[GGA-PBE] Ga₂S₃ (R-3c): mean atomic volume = 19 A^3/atom [measured: Ga2S3 (Cc): volume 21.34 Å³/atom (294 K, diffraction)]
[LDA] VSnS₄ (C2/m), uniaxial strain ε = +2.4% along [001]: mean atomic volume = 19 A^3/atom
[LDA] ordered GeS₀.₅Se₀.₅ (R-3m): mean atomic volume = 20 A^3/atom
[MACE-MPA-0 (machine-learned potential)] CoPdGe (P3m1): mean atomic volume = 14 A^3/atom
[GGA-PBE] GeSi5C6 (P3m1): mean atomic volume = 11 A^3/atom
[GGA-PBEsol] zinc blende WC: mean atomic volume = 13 A^3/atom [measured: WC (P-6m2): volume 10.32 Å³/atom (diffraction)]
[PET-OMAD-S (machine-learned potential)] NbSiC₂ (P6₃mc): mean atomic volume = 12 A^3/atom
[GFN1-xTB (tight binding)] SnGeBi₄Te₈ (C2/m): mean atomic volume = 28 A^3/atom
[r2SCAN+D3(BJ)] Re₂Mo₂S₃Te₅ (Pm): mean atomic volume = 23 A^3/atom
[PET-OMAD-S (machine-learned potential)] sellaite (MgF₂), uniaxial strain ε = -0.8% along [110]: mean atomic volume = 11 A^3/atom [measured: unstrained MgF2 (P42/mnm): volume 10.87 Å³/atom (diffraction)]
[PET-OMat-S (machine-learned potential)] SrSnS₃ (R3m): mean atomic volume = 25 A^3/atom
[MACE-MPA-0 (machine-learned potential)] W₂MoO₉ (P-3m1): mean atomic volume = 14 A^3/atom